Computed values

Crystal	Symmetry	System	Method	Result	expt.
triclinic Cu1 Mn1 O2	P-1	-1.2% biaxial strain in the (100) plane	DFT (PBEsol)	a 2.861 Å; cell length b 3.047 Å; lattice parameter c 5.797 Å; mass density 5.661 g/cm³; mean nearest-neighbour distance 1.836 Å; shortest center-to-vertex distance in the Cu coordination polyhedron 1.814 Å	Cu1 Mn1 O2 (P-1): a = 2.88 Å (2 K, neutron powder diffraction, on the paper's own axes); unstrained Cu1 Mn1 O2 (crednerite, C2/m): density = 5.49 g/cm³ (calculated from cell)
Ba3Sr2Mn5O14	P-3m1	-	PBE+U	largest atomic spin magnetic moment 3.580 Bohr magnetons	-
hexagonal ordered W0.5Mo0.5SSe	P-6m2	-	PBE+D3(BJ)	elastic constant C13 11.89 GPa; elastic constant C33 66.18 GPa; elastic constant C44 21.93 GPa; Voigt-Reuss-Hill Poisson ratio ν_VRH 0.200	-
tetragonal ordered ZnS0.5Te0.5	P-4m2	-	PET-OMat-S (machine-learned potential)	wavenumber of the lowest-lying optical phonon at the Brillouin zone centre (negative if imaginary) 63.80 cm⁻¹	-
monoclinic Ni1 Pd2 Pt1 Si4	Pm	+1% biaxial strain in the (001) plane	r2SCAN meta-GGA	mean density of states in a window of roughly ±0.2 eV centred on EF 0.239 states/eV per atom	-
TiMoP	Pmn21	+1.2% biaxial strain in the (001) plane	PET-MAD-S 1.6 (machine-learned potential)	E(ε) − E(0) 4.526 meV atom⁻¹; ⟨σ∥⟩ (tension positive) 4.194 GPa	-
orthorhombic O2 Si1	Fddd	-	r2SCAN meta-GGA	conduction-band effective mass 0.52 m₀	O2 Si1 (amorphous): electron mass = 0.5 m_e (film, tunnelling effective mass, thermally grown thin oxide, Fowler-Nordheim tunnelling)
chalcopyrite BeSiN2	I-42d	+2.4% uniaxial strain along [001]	DFT (PBE)	calculated minimum direct band gap 3.701 eV	-